crystal & space group & system & theory & result & expt. \\
\hline
rhombohedral ScIn₃O₆ & R3, rhombohedral & calcium at the scandium position (Ca_Sc), 1 of 4 replaced & LDA & a 5.444 Å; length of lattice vector c 14.43 Å; mean dopant-site bond length (CN = 6) 2.273 Å; ΔV/V (per-atom volumes) 1.465 % & - \\
ScAlIn2N4 & P2/m & Cd substituting for In (site 2 of 2), under -1% of biaxial strain in the (001) plane (on the ordered crystal's own axes), 1 in 8 & GGA-PBE & a 5.469 Å; cell parameter along the b axis 3.170 Å; length of lattice vector c 5.553 Å; mean dopant-site bond length (CN = 6) 2.335 Å; ΔV/V (per-atom volumes) 0.101 % & - \\
L10 NiFe & - & platinum at the nickel position (Pt_Ni), +0.75% equibiaxial strain parallel to (001), Pt doping level 12.5% & GGA-PBEsol & a 2.502 Å; length of lattice vector c 3.563 Å; mean dopant-site bond length (CN = 12) 2.548 Å; ΔV/V (per-atom volumes) 2.269 % & - \\
zinc-blende cadmium(II) selenide & F4̄3m, cubic & - & GGA-PBE & a 6.196 Å; ρ 5.345 g/cm³; mean nearest-neighbor separation 2.683 Å; mean Se–neighbor distance (4 nearest neighbors) 2.683 Å & a = 6.078 Å (zincblende, 300 K), density 5.66 g/cm³ (zinc blende) \\
scheelite-type sodium rhenate(VII) & - & nitrogen at the oxygen position (N_O), N doping level: 12.5% & r²SCAN & a 5.331 Å; length of lattice vector c 11.75 Å; d_avg (doped site to nearest atom) 1.792 Å; ΔV/V (per-atom volumes) 0.958 % & - \\
Hf2NbTi2C5 & R3m & - & GGA-PBE & a 3.183 Å; length of lattice vector c 38.82 Å & - \\
fluorite-type strontium dichloride & Fm3̄m, cubic & selenium at the chlorine position (Se_Cl), Se doping level: 12.5% & r²SCAN & a 7.047 Å; mean dopant-site bond length (CN = 4) 3.111 Å; ΔV/V (per-atom volumes) 2.322 % & - \\
trigonal In₂SeS & P3m1, trigonal & zinc at the indium position (Zn_In) (site 3 of 4), 1 of 16 replaced & PBE+D3(BJ) & a 3.963 Å; length of lattice vector c 15.99 Å; mean dopant-site bond length (CN = 4) 2.512 Å; ΔV/V (per-atom volumes) -1.935 % & - \\
monoclinic BeHg₃Zn₂S₆ & Cm, monoclinic & - & r²SCAN & a 20.71 Å; cell parameter along the b axis 3.913 Å; length of lattice vector c 6.806 Å; conventional unit cell angle β 109.0 degrees & - \\
tetragonal Li₄CaN₂ & I4₁/amd, tetragonal & magnesium at the lithium position (Mg_Li) (12-fold site), Mg doping level: 12.5% & GGA-PBEsol & a 3.795 Å; length of lattice vector c 25.70 Å; mean dopant-site bond length (CN = 2) 1.949 Å; ΔV/V (per-atom volumes) 4.661 % & - \\
orthorhombic RuCuAl & Fmmm, orthorhombic & - & GGA-PBE & a 4.692 Å; cell parameter along the b axis 7.691 Å; length of lattice vector c 9.128 Å & - \\
cubic trimolybdenum heptaantimonide & Im3̄m, cubic & - & GGA-PBE & a 9.659 Å & a = 9.569 Å (Guinier X-ray powder diffraction) \\
monoclinic Pt₂SSe₃ & Pm, monoclinic & chromium at the platinum position (Cr_Pt) (next to 2 S and 4 Se), 1 of 8 replaced & rev-vdW-DF2 & a 5.015 Å; cell parameter along the b axis 3.713 Å; length of lattice vector c 6.426 Å; mean dopant-site bond length (CN = 6) 2.475 Å; ΔV/V (per-atom volumes) -0.208 % & - \\
otavite (cadmium(II) carbonate) & R3̄c, rhombohedral & gallium at the cadmium position (Ga_Cd), Ga doping level: 16.7% & GGA-PBE & a 4.965 Å; length of lattice vector c 16.65 Å; mean dopant-site bond length (CN = 6) 2.087 Å; ΔV/V (per-atom volumes) -1.845 % & - \\
hafnium monosilicide & - & film with its surfaces parallel to the (001) planes, thickness t ≈ 8 Å & GGA-PBE & a 3.792 Å; cell parameter along the b axis 6.897 Å; mean nearest-neighbor separation 2.556 Å; distance between the outermost atomic planes 6.840 Å & - \\
trigonal InGa₃Se₂S₂ & P3m1, trigonal & arsenic at the selenium position (As_Se) (site 1 of 2), 1 of 8 replaced & PBE+D3(BJ) & a 3.775 Å; length of lattice vector c 15.45 Å; mean dopant-site bond length (CN = 3) 2.409 Å; ΔV/V (per-atom volumes) -0.963 % & - \\
rhombohedral NaNCO & R3m, rhombohedral & mercury at the sodium position (Hg_Na), 1 of 8 replaced & LDA & a 3.522 Å; length of lattice vector c 15.07 Å; mean dopant-site bond length (CN = 6) 2.618 Å; ΔV/V (per-atom volumes) 3.754 % & - \\
orthorhombic Sr₆SiGeO₂ & Imm2, orthorhombic & nitrogen at the oxygen position (N_O), N doping level: 25% & GGA-PBEsol & a 7.109 Å; cell parameter along the b axis 9.993 Å; length of lattice vector c 7.140 Å; mean dopant-site bond length (CN = 6) 2.509 Å; ΔV/V (per-atom volumes) 1.198 % & - \\
trigonal MgZn₂Se₃ & P3m1, trigonal & - & r²SCAN & a 4.068 Å; length of lattice vector c 9.996 Å & - \\
pyrite-type CdSe₂ & - & - & GGA-PBEsol & a 6.616 Å & a = 6.615 Å \\
SbGa2P2As & Imm2 & - & GGA-PBE & a 3.919 Å; cell parameter along the b axis 14.11 Å; length of lattice vector c 5.169 Å; ρ 4.626 g/cm³; mean nearest-neighbor separation 2.471 Å; shortest interatomic distance 2.361 Å & - \\
monoclinic Sn₂PbSi₅ & Cm, monoclinic & bismuth at the lead position (Bi_Pb), 1 of 4 replaced & GGA-PBE & a 8.314 Å; cell parameter along the b axis 8.416 Å; length of lattice vector c 6.025 Å; mean dopant-site bond length (CN = 4) 2.767 Å; ΔV/V (per-atom volumes) 0.178 % & - \\
WOSe & P-6m2 & - & rev-vdW-DF2 & a 3.031 Å; length of lattice vector c 11.85 Å & - \\
orthorhombic platinum monosilicide & - & - & GGA-PBE & a 5.657 Å; cell parameter along the b axis 3.636 Å; length of lattice vector c 5.978 Å & a = 5.61, b = 3.6, c = 5.95 Å (powder, X-ray diffraction, on the paper's own axes) \\